DFT results

SevenNet-l3i5 (machine-learned potential) predicts that chalcopyrite SnMgP2 ([110] axis strained uniaxially by +1.2%) has an average volume per atom of 25.6 Å³ per atom.
PET-OMAD-S+D3(BJ) (machine-learned potential) predicts that HRhS2 in Pmn21 (-1% biaxial strain in the (010) plane) has an average volume per atom of 14.4 Å³ per atom.
HLE16 gives CsH2I in Pmmn a direction-averaged optical dielectric constant of 2.232 and a n∞ (orientational average) of 1.494.
DFT-r2SCAN gives CdMg4S5 in R3m, no. 160 (at the lattice parameters of Mg4CdSe5) an average nearest-neighbor distance of 2.578 angstrom and an average of the 4 shortest interatomic distances from the S site of 2.592 angstrom.
DFT-HSE06 predicts that Zn6RuCa2 in P-3m1, no. 164 has an average volume per atom of 18.7 Å³ per atom.
DFT-HSE06 predicts that ZnBeO2 in I-42d, no. 122 has a calculated band gap of 4.57 eV.
rVV10 predicts that Y2SiBr2 in R-3m, no. 166 has an elastic stiffness constant C44 of 11.64 GPa and a VRH Poisson's ratio of 0.264.
DD-RSH-CAM predicts that HfSrO3 in R-3c, no. 167 has a calculated direct band gap of 7.208 eV. In experiments on HfSrO3 (Pnma), the band gap is 6.1 eV (film, spectroscopic ellipsometry).
DFT-PBEsol predicts that Al2GaIn3P6 in P-4m2, no. 115 (remark: without LO-TO splitting) has a highest phonon wavenumber at q = 0 (without LO–TO splitting) of 436 1/cm.
WC gives In3Pd2 in P-3m1, no. 164 a N(E) within ~0.2 eV of EF of 0.305 states/eV per atom.
PBE0 gives Zn2BeCaO4 in I-42m, no. 121 a calculated band gap of 4.64 eV.
DFT-r2SCAN gives ScNb2Ru3 in P4/mmm a heat of formation of -0.48 eV atom⁻¹.
AM05 predicts that BaPbNb2O6 in Fm-3m (at 7.5 GPa) (remark: without LO-TO splitting) has a highest phonon wavenumber at q = 0 (without LO–TO splitting) of 768 1/cm.
MACE-MPA-0 (machine-learned potential) predicts that KCsSe in P42/mmc, no. 131 has an elastic stiffness constant C44 of 8.03 GPa, a VRH Poisson's ratio of 0.277, a polycrystalline longitudinal sound velocity of 3.257 km/s, a polycrystalline shear wave velocity of 1.808 km/s and a ΘD (elastic) of 166.4 K.
DD-PBE0+SOC predicts that La3O4I in P4/mmm (on the lattice of La3O4At) has a calculated band gap of 4.68 eV.
HSE12 predicts that AuRuZrSc in P4mm, no. 99 (at the lattice parameters of ScZrRuRh) (remark: doubtful) has a Fermi velocity averaged over the Fermi surface of 6.119 10⁵ m/s.